With MACE-MPA-0 (machine-learned potential), we obtain for Ni3PtO6 (R3, no. 146) (ε_biax = +1% in the (0001) plane) an average volume per atom of 10.4 Å^3/atom.
With DFT-PBEsol, we obtain for InCsBr2 (C2/c, no. 15) a lowest zone-center optical phonon frequency (negative if imaginary) of 23.89 cm⁻¹, an average high-frequency dielectric constant of 3.857 and a n∞ (orientational average) of 1.964.
With DFT (LDA), we obtain for NaKCsP (P-3m1, no. 164) (remark: doubtful: it relaxed to a cell whose proportions differ from the given one's by over 8%) a reciprocal of the direction-averaged inverse hole effective mass of 2.668 m₀.
With hybrid DFT (HSE06), we obtain for Fe2MgO3 (C2/m, no. 12) (remark: not the ground state; doubtful) a heat of formation of -1.94 eV atom⁻¹.
With DFT-PBEsol, we obtain for CaCu2SiSe4 (I-42m, no. 121) a heat of formation of -0.66 eV atom⁻¹.
Calculations on silver aluminum disulfide (R3m, no. 160) with AFQMC yield an E_coh per atom of 3.990 eV atom⁻¹.
As measured, unstrained Ag2O3 (Fdd2) has a volume of 12.36 Å³/atom (diffraction). Calculations on disilver trioxide (Fdd2, no. 43) (ε_biax = -3% in the (100) plane) with optB88-vdW (remark: doubtful: it relaxed to a cell whose proportions differ from the given one's by over 8%) yield an average volume per atom of 12.3 Å^3/atom.
With EAM (force field), we obtain for hcp Co (P63/mmc) a lowest zone-center optical phonon frequency (negative if imaginary) of 131.2 cm⁻¹.
In experiments on unstrained InSe (rhombohedral, R3m), the density is 5.53 g/cm³. In experiments on unstrained InSe (γ, R3m), c = 24.95 Å. Calculations on γ-indium(II) selenide (R3m, no. 160) (uniaxial [11-20] strain of -2.4%) with r²SCAN+D3(BJ) yield a length of lattice vector c of 25.46 Å, a ρ of 5.504 g/cc, a mean nearest-neighbour (NN) spacing of 2.633 Å, a shortest In–X distance (X in the first shell) of 2.633 Å, a longest In bond length in the first coordination shell of 2.785 Å and a strain averaged over the two transverse directions of 0.645 %.
Calculations on ZnCuSb (Cmcm, no. 63) (constrained to the CuZnBi lattice) with r²SCAN+rVV10 yield a lowest zone-center optical phonon frequency (negative if imaginary) of 56.83 cm⁻¹.
With r²SCAN+D3(BJ), we obtain for LuHOSe (P21/m, no. 11) a lowest zone-center optical phonon frequency (negative if imaginary) of 74.27 cm⁻¹, an average high-frequency dielectric constant of 5.160 and a n∞ (orientational average) of 2.272.
Calculations on Pb3SrS4 (R-3m, no. 166) (uniaxial [1-100] strain of +1%) with DFT-PBEsol yield a lowest zone-center optical phonon frequency (negative if imaginary) of 36.46 cm⁻¹.
Calculations on In5Al2As4P3 (R3m) (+4.5% shear strain between [1-100] and [0001]) with hybrid DFT (HSE06) yield a calculated energy gap of 1.03 eV.
Calculations on BiSrPO6 (P312, no. 149) (constrained to the BaBiPO6 lattice) with DFT-PBEsol yield a calculated direct gap Eg,dir of 1.496 eV.
Experimentally, MgGeO3 (Pbca) has an optical gap of 5.68 eV (polycrystal, 295 K, diffuse reflectance). Calculations on ilmenite-type MgGeO3 (R-3) with DFT-PBEsol yield a calculated energy gap of 3.92 eV.
Calculations on half-Heusler IrTiAs with DFT-PBEsol (remark: doubtful) yield an average high-frequency dielectric constant of 18.95 and a n∞ (orientational average) of 4.353.
With DFT (r2SCAN), we obtain for MnV3Hf2 (R-3m, no. 166) a lowest zone-center optical phonon frequency (negative if imaginary) of 144.8 cm⁻¹.
Calculations on ZrAuCu2 (Pmm2) with PET-MAD-S 1.6 (machine-learned potential) (remark: doubtful: it relaxed to a cell whose proportions differ from the given one's by over 8%; without LO-TO splitting) yield a top zone-centre optical mode of 188 cm⁻¹.
With hybrid DFT (HSE06), we obtain for Cu2HgPbS4 (I-42m) (+1% biaxial strain in the (001) plane) a lowest zone-center optical phonon frequency (negative if imaginary) of 46.93 cm⁻¹.
With DFT (r2SCAN), we obtain for Ag3CuRb2Fr2Te4 (Cm, no. 8) a reciprocal of the direction-averaged inverse hole effective mass of 0.183 m₀, a maximum phonon frequency at Γ (simulation cell) of 155.9 cm⁻¹ and a mixing energy relative to FrRbAg2Te2 and FrRbCu2Te2 in the P-3m1 structure of 10.03 meV atom⁻¹.
With DFT (r2SCAN), we obtain for SrMgS2 (P4/mmm) a heat of formation of -1.89 eV atom⁻¹.
With MACE-MPA-0 (machine-learned potential), we obtain for SrS4 (P2/m) (remark: doubtful) an average volume per atom of 26.0 Å^3/atom.
With r²SCAN+D4, we obtain for Sr3BAsO3 (P63/mmc, no. 194) an average high-frequency dielectric constant of 4.547, a n∞ (orientational average) of 2.132 and a refractive index difference ne − no of -0.089.
With DFT (LDA), we obtain for Ti4N3O (Cmmm, no. 65) (constrained to the Zr4N3O lattice) a DOS near EF (about ±0.2 eV) of 0.483 states/eV per atom.
Calculations on TaNi (P4/nmm, no. 129) with hybrid DFT (HSE06) yield a C44 of 113.4 GPa, a Poisson's ratio (Voigt–Reuss–Hill average) of 0.315, a polycrystalline longitudinal elastic wave velocity vl of 5.066 km/s, an aggregate shear-wave velocity VS of 2.631 km/s and a Debye temperature from elastic constants of 361.7 K.
With DFT-PBEsol, we obtain for TiHf2CN2 (I4/mmm, no. 139) a DOS near EF (about ±0.2 eV) of 0.263 states/eV per atom, a direction-averaged Drude plasma frequency of 6.267 eV, a basal-plane Drude plasma energy ħω_p of 7.176 eV, a Drude plasma energy ħω_p along the c axis of 3.850 eV, a ρ × λ (directional average) of 10.05 10⁻¹⁶ Ω m² and an in-plane ρ0 × λ (⊥ c) of 7.957 10⁻¹⁶ Ω m².
Calculations on W2Se3Te (P3m1, no. 156) ((0001) in-plane biaxial strain of +3%, no out-of-plane cell relaxation) with optB88-vdW (remark: without LO-TO splitting) yield a top zone-centre optical mode of 276 cm⁻¹.
Calculations on Cd2MgS3 (P3m1, no. 156) with PET-OMAD-S (machine-learned potential) yield an average volume per atom of 24.0 Å^3/atom.
Calculations on Al6P4AsSb (P3m1, no. 156) with LAK (remark: doubtful: it includes the strain energy of another functional's geometry) yield a heat of formation of -0.58 eV atom⁻¹.
With MACE-MPA-0 (machine-learned potential), we obtain for Ga5In3P2As6 (R3m, no. 160) (at 1 gigapascals) a lowest zone-center optical phonon frequency (negative if imaginary) of 24.82 cm⁻¹.
Calculations on NiRu3Mo2 (P-6m2, no. 187) (+2.25% shear deformation between [11-20] and [1-100]) with DFT-PBEsol yield a net magnetization of 0.04 μ_B/atom.
Calculations on AlTi2N MAX phase with r²SCAN+rVV10 yield an average volume per atom of 13.0 Å^3/atom.